{"formula": "In2Si2O7", "sg": "C2/m, monoclinic", "case": "substitutional rhodium on the silicon site, 1 in 6", "xc": "mTASK", "calculated maximum gap around the Fermi energy [eV]": 1.330, "calculated energy of the lowest unoccupied state relative to the highest occupied state [eV]": 1.330}
{"formula": "MgHg2Te3", "sg": "Cc", "case": "Sb substituting for Te (site 1 of 3), 1 in 18", "xc": "hybrid DFT (HSE06)", "calculated maximum gap around the Fermi energy [eV]": 0.894, "calculated energy of the lowest unoccupied state relative to the highest occupied state [eV]": 0.000}
{"formula": "Ga2PAs", "sg": "Pmc21", "xc": "hybrid DFT (HSE06)", "calculated maximum gap around the Fermi energy [eV]": 1.923, "calculated energy of the lowest unoccupied state relative to the highest occupied state [eV]": 1.923, "expt.": "Ga2PAs (alloy, F-43m): band gap 2.0 eV (300 K)"}
{"formula": "ScSbO4", "sg": "P21/c", "case": "neutral Sb vacancy, 24-atom cell", "xc": "DFT-PBEsol", "remark": "doubtful", "calculated maximum gap around the Fermi energy [eV]": 1.581}
{"formula": "ordered SiS1.5Se0.5", "sg": "Cm, monoclinic", "case": "substitutional oxygen on the sulfur site (site 1 of 3), 16.7% O", "xc": "rVV10", "calculated maximum gap around the Fermi energy [eV]": 2.366, "calculated energy of the lowest unoccupied state relative to the highest occupied state [eV]": 2.366}
{"formula": "ordered Sc0.125In0.125Al0.75N", "sg": "P3m1, trigonal", "xc": "SCAN", "calculated maximum gap around the Fermi energy [eV]": 1.855, "calculated energy of the lowest unoccupied state relative to the highest occupied state [eV]": 1.855}
{"formula": "Ag2GeSeTe2", "sg": "Cm, monoclinic", "xc": "r²SCAN0", "calculated maximum gap around the Fermi energy [eV]": 1.495, "calculated energy of the lowest unoccupied state relative to the highest occupied state [eV]": 1.495}
{"formula": "RbCuC2", "sg": "P42/mmc", "case": "Ge substituting for C, 1 in 16", "xc": "vdW-DF2", "calculated maximum gap around the Fermi energy [eV]": 1.300, "calculated energy of the lowest unoccupied state relative to the highest occupied state [eV]": 1.300}
{"formula": "Ga18TeSe11S6", "sg": "P31m", "xc": "GW (G₀W₀@r²SCAN)", "calculated maximum gap around the Fermi energy [eV]": 2.157, "calculated energy of the lowest unoccupied state relative to the highest occupied state [eV]": 2.157}
{"formula": "SrZnB2O5", "sg": "C2", "xc": "DD-r²SCANH", "calculated maximum gap around the Fermi energy [eV]": 7.289, "calculated energy of the lowest unoccupied state relative to the highest occupied state [eV]": 7.289}
{"formula": "cadmium tin selenide (CdSn5Se6)", "sg": "C2/m, monoclinic", "xc": "hybrid DFT (HSE06)", "calculated maximum gap around the Fermi energy [eV]": 0.411, "calculated energy of the lowest unoccupied state relative to the highest occupied state [eV]": 0.411}
{"formula": "silver chromium titanium sulfide (AgCrTiS4)", "sg": "P2, monoclinic", "case": "neutral chromium-on-titanium antisite defect (site 1 of 2), 28-atom cell", "xc": "DFT (r2SCAN)", "remark": "doubtful: the moment doesn't fit the electron count, so bands are partly filled on this k-mesh", "calculated maximum gap around the Fermi energy [eV]": 0.434, "calculated energy of the lowest unoccupied state relative to the highest occupied state [eV]": 0.000}
{"formula": "low-temperature orthorhombic La2NiO4", "xc": "DFT (r2SCAN)", "calculated maximum gap around the Fermi energy [eV]": 0.552, "calculated energy of the lowest unoccupied state relative to the highest occupied state [eV]": 0.552, "expt.": "band gap 4.0 eV (charge-transfer gap from optical and X-ray absorption spectra)"}
{"formula": "yttrium gallium iodide (YGaI4)", "sg": "C2/m, monoclinic", "case": "neutral vacancy on the iodine sublattice (next to 2 Ga and 1 Y), 36-atom cell", "xc": "hybrid DFT (HSE06)", "calculated maximum gap around the Fermi energy [eV]": 1.803, "calculated energy of the lowest unoccupied state relative to the highest occupied state [eV]": 0.000, "largest single-site spin moment (m_max) [μ_B]": 0.102}
{"formula": "indium gallium aluminum arsenide (InGa2Al3As6)", "sg": "R3, rhombohedral", "xc": "DD-RSH-CAM+SOC", "calculated maximum gap around the Fermi energy [eV]": 1.641, "calculated energy of the lowest unoccupied state relative to the highest occupied state [eV]": 1.641}
{"formula": "magnesium cadmium zinc telluride (MgCd4ZnTe6)", "sg": "P3m1, trigonal", "case": "substitutional antimony on the tellurium site (site 5 of 6), 4.17% Sb", "xc": "PBEsol+D3", "remark": "doubtful: the moment doesn't fit the electron count, so bands are partly filled on this k-mesh", "calculated maximum gap around the Fermi energy [eV]": 0.559, "calculated energy of the lowest unoccupied state relative to the highest occupied state [eV]": 0.000}
{"formula": "Ga7N3As4", "sg": "R3, rhombohedral", "case": "substitutional sulfur on the nitrogen site, 1 in 6", "xc": "r²SCAN+D3(BJ)", "calculated maximum gap around the Fermi energy [eV]": 0.732, "calculated energy of the lowest unoccupied state relative to the highest occupied state [eV]": 0.000}
{"formula": "Ca4LaB3O10", "sg": "Cm, monoclinic", "case": "substitutional chlorine on the oxygen site (site 2 of 6), 1 in 20", "xc": "HISS", "calculated maximum gap around the Fermi energy [eV]": 3.047, "calculated energy of the lowest unoccupied state relative to the highest occupied state [eV]": 3.003, "net spin magnetic moment per cell [μ_B]": 1, "largest single-site spin moment (m_max) [μ_B]": 0.122}
{"formula": "Al2BAs3", "sg": "I-4m2", "xc": "hybrid DFT (HSE06)", "calculated maximum gap around the Fermi energy [eV]": 1.532, "calculated energy of the lowest unoccupied state relative to the highest occupied state [eV]": 1.532}
{"formula": "pyrochlore Ca2Sb2O7", "case": "substitutional phosphorus on the antimony site, 1 in 8", "xc": "hybrid DFT (HSE06)", "calculated maximum gap around the Fermi energy [eV]": 1.418, "calculated energy of the lowest unoccupied state relative to the highest occupied state [eV]": 1.418, "expt.": "undoped Ca2Sb2O7 (weberite, Imma): band gap 3.9 eV"}
{"formula": "Cs2MoCl4Br2", "sg": "I4/mmm, tetragonal", "xc": "hybrid DFT (HSE06)", "remark": "doubtful", "calculated maximum gap around the Fermi energy [eV]": 1.405}
{"formula": "intermetallic MgZrRhAl", "sg": "F-43m, cubic", "xc": "DFT-PBEsol", "calculated maximum gap around the Fermi energy [eV]": 0.599, "calculated energy of the lowest unoccupied state relative to the highest occupied state [eV]": 0.599}
{"formula": "ordered Rb0.5K0.5LiSe", "sg": "P4mm, tetragonal", "xc": "hybrid DFT (HSE06)", "calculated maximum gap around the Fermi energy [eV]": 3.402, "calculated energy of the lowest unoccupied state relative to the highest occupied state [eV]": 3.402}
{"formula": "Ag4TeO4S", "sg": "P213, cubic", "case": "substitutional copper on the silver site (3-fold site), 1 in 16", "xc": "hybrid DFT (HSE06)", "calculated maximum gap around the Fermi energy [eV]": 1.703, "calculated energy of the lowest unoccupied state relative to the highest occupied state [eV]": 1.703}